First-principles data

[r²SCAN] NbTi₃O₈ in No. 25: cell volume per atom = 17 Å³/atom
[Stillinger-Weber (force field)] CdHgZnS₃ in No. 156, biaxial ε_∥ = -2%, (0001) plane: cell volume per atom = 23 Å³/atom
[DFT-LDA] Zn₂SeTe in No. 160, biaxial ε_∥ = +0.5%, (0001) plane: cell volume per atom = 25 Å³/atom
[r²SCAN] Ta₄WTi₂C₇ in No. 8, biaxial ε_∥ = -1.6%, (001) plane: cell volume per atom = 11 Å³/atom
[r²SCAN] AgAlO₂ in No. 166: cell volume per atom = 10 Å³/atom [experimental value: AgAlO2 (P63/mmc): volume = 11.09 Å³/atom (diffraction)]
[PET-OMAD-S+D3(BJ) (machine-learned potential)] Cs2NaInCl6 in Fm-3m, +0.8% biaxial strain in the (001) plane: cell volume per atom = 28 Å³/atom
[PET-OMat-S (machine-learned potential)] Co₃Pd₄Ni₃ in No. 8, -1.6% [100] uniaxial strain: cell volume per atom = 13 Å³/atom
[GGA-PBE] Ba₃Ti₂SnO₉ in No. 65, biaxial ε_∥ = -1%, (001) plane: cell volume per atom = 13 Å³/atom
[rigid-ion Morse (force field)] ilmenite-type MgSnO3 in R-3, -1.5% biaxial strain in the (0001) plane: cell volume per atom = 11 Å³/atom
[PBE+D3(BJ)] Sn₂CO₂ in No. 119: cell volume per atom = 15 Å³/atom
[GGA-PBEsol] Cs₃CeBr₆ in No. 225, under 1.5 GPa: cell volume per atom = 44 Å³/atom
[r²SCAN] anti-Ruddlesden-Popper Ca₄Sb₂O, biaxial ε_∥ = -3%, (001) plane: cell volume per atom = 25 Å³/atom [experimental value: unstrained Ca4Sb2O (I4/mmm): volume = 25.53 Å³/atom (diffraction)]
[DFT-LDA] Na₃TaSe₄ in No. 217: cell volume per atom = 24 Å³/atom
[GGA-PBEsol] TiCo6Ge3Si3 in P3m1: cell volume per atom = 12 Å³/atom
[GGA-PBEsol] Ba₂ZrTiO₆ in No. 25, +0.8% [100] uniaxial strain: cell volume per atom = 14 Å³/atom
[PBE+U] AgHgVF₆ in No. 163: cell volume per atom = 15 Å³/atom
[GGA-PBEsol] LaYTi₂O₆ in No. 123: cell volume per atom = 12 Å³/atom
[PBE+D3(BJ)] GaAlCO in No. 156, +2.4% [0001] uniaxial strain: cell volume per atom = 12 Å³/atom
[EAM (force field)] Fe₂PtNi₉ in No. 123: cell volume per atom = 11 Å³/atom
[DFT-LDA] LiAg3H4F8 in R-3m, at 3 GPa: cell volume per atom = 11 Å³/atom
[PET-OMat-S+D3(BJ) (machine-learned potential)] ScHS₂ in No. 36, biaxial ε_∥ = +0.5%, (010) plane: cell volume per atom = 19 Å³/atom
[GGA-PBE] YSc2N3 in C2/m: cell volume per atom = 13 Å³/atom
[PET-MAD-S 1.6 (machine-learned potential)] GeSiO4 in P21: cell volume per atom = 15 Å³/atom
[rev-vdW-DF2] TaSi2C3 in P3m1: cell volume per atom = 11 Å³/atom